Computed values

When WO3 (P21/c) is measured, the band gap is 2.6 eV (bulk). We ran r²SCAN0 on tetragonal WO₃ (P4/nmm, no. 129) and found that its calculated electronic band gap is 2.7 eV.

We ran HSE06@PBE on a (100)-oriented surface of GaIn₂P₃ (I4̄m2, no. 119) (film thickness 6.1 Å) and found that its calculated electronic band gap is 1.0 eV.

When an atomically thin sheet of BiSbO₂Br₂ is calculated with PBE0@PBE, the calculated electronic band gap is 3.3 eV.

We ran PBEsol on a (112̄0)-oriented surface of NbVCN (P3m1, no. 156) (film thickness 7.2 Å) and found that its calculated electronic band gap is 0.0 eV.

In experiments on SnSrO3 (Pnma), the band gap is 4.16 eV. We ran mBJ on SnSrO₃ (Imma, no. 74) and found that its calculated electronic band gap is 3.4 eV.

We ran PBE0@PBE on Si3HfO8 (Pmmm) and found that its calculated electronic band gap is 4.4 eV.

We ran RPBE on Ni₃Pt₂CoFe₂ (C2/m, no. 12) and found that its calculated electronic band gap is 0.0 eV.

When bulk GaSb (zincblende, F-43m) is measured, the band gap is 0.81 eV (4 K). We ran PBE on a (110)-oriented surface of zinc blende GaSb (F4̄3m, no. 216) (film thickness 8.6 Å) and found that its calculated electronic band gap is 0.5 eV.

We ran PBEsol+D3 on an atomically thin sheet of Cd₂I₃Cl (R3̄m, no. 166) (2-layer) and found that its calculated electronic band gap is 2.3 eV.

When GaSe (P63mc) is measured, the band gap is 3.0 eV (film, 2 layers, 77 K, scanning tunnelling spectroscopy). We ran PBE0@PBE on a sheet of delta-GaSe (P63mc) (1 layer) and found that its calculated electronic band gap is 3.6 eV.

We ran HSE06+D3(BJ) on GaLiCs₂F₆ (P3̄m1, no. 164) and found that its calculated electronic band gap is 8.8 eV.

When the (11-20) surface of Mg3SSe2 (P3m1) (4.2 Å film) is calculated with LDA, the calculated electronic band gap is 3.2 eV.

We ran PBE on a (112̄0)-oriented surface of ZrHfSe₄ (R3̄m, no. 166) (film thickness 7.5 Å) and found that its calculated electronic band gap is 0.0 eV.

When a (111) film of Li2Te (about 11 Å thick, with Na for the outermost Li) is calculated with HSE03, the calculated electronic band gap is 2.0 eV.

When the (11-20) surface of In2AlP3 (P3m1) (6.1 Å film) is calculated with PBEsol, the calculated electronic band gap is 0.6 eV.

We ran PBE0@PBE on the (11-20) surface of K2Sn2AsSb (P3m1) (4.3 Å film) and found that its calculated electronic band gap is 1.9 eV.

Experiment gives bulk IrLaGe3 (I4mm) a band gap of 0 eV (a metal, no gap). We ran r2SCAN on a (100)-oriented surface of IrLaGe₃ (I4mm, no. 107) (film thickness 4.4 Å) and found that its calculated electronic band gap is 0.0 eV.

Measurements on ZnBa2TeO6 (12-layer polytype, R-3m) find a band gap of 3.52 eV (powder, UV-visible absorption). We ran HSE06@PBE on ZnBa₂TeO₆ (Fm3̄m, no. 225) and found that its calculated electronic band gap is 2.5 eV.

In the lab, bulk SiO2 (quartz, P3121) shows a band gap of 9.0 eV (approximate). When a (110)-oriented surface of beta-cristobalite SiO₂ (I4̄2d, no. 122) (film thickness 8.8 Å) is calculated with PBEsol, the calculated electronic band gap is 3.7 eV.

We ran WC on Pt2Mo-type Ni₂V (Immm, no. 71) and found that its calculated electronic band gap is 0.0 eV.

When an atomically thin sheet of Sc₂Ge₂Se₅ (P3̄m1, no. 164) (layer number N = 1) is calculated with HSE06, the calculated electronic band gap is 1.4 eV.

When Pb₄S₃Se (R3̄m, no. 166) is calculated with HSE06, the calculated electronic band gap is 0.7 eV.

We ran PW91 on a thin (112̄0)-oriented layer of MgTe (~9 Å thick, outermost Te replaced by S) and found that its calculated electronic band gap is 2.8 eV.

When 2H-MnBaO₃ (P6₃/mmc, no. 194) is calculated with PBE (remark: not the ground state), the calculated electronic band gap is 0.3 eV.